Formula  Symmetry  System  Functional  Remark  Atomic volume [Å^3/atom]  expt.
K2Mg2Si2O7  P-31m  3 GPa  hybrid DFT (HSE06)  -  11  -
GaAlNP  P3m1  4.5 GPa  B1WC  -  15  -
CuSeO3 (copper selenite)  P-1  4 GPa  r2SCAN+D3(BJ)  not the ground state  12  CuSeO3 (P21/c) at ambient pressure: volume 13.36 Å³/atom (diffraction)
Eu2PdPtGe6  Amm2  -  HSEsol  -  20  -
Li2BeSiTe4  I-4  -  PBEsol+D3(BJ)  -  25  -
Al3As2Sb  P63mc  -  DFT (LDA)  -  25  -
MgZn3Te4  P-43m  -  hybrid DFT (HSE06)  -  30  -
CaCrMnP2  I-4m2  -1.5% (100) biaxial strain  DFT (r2SCAN)  doubtful  16  -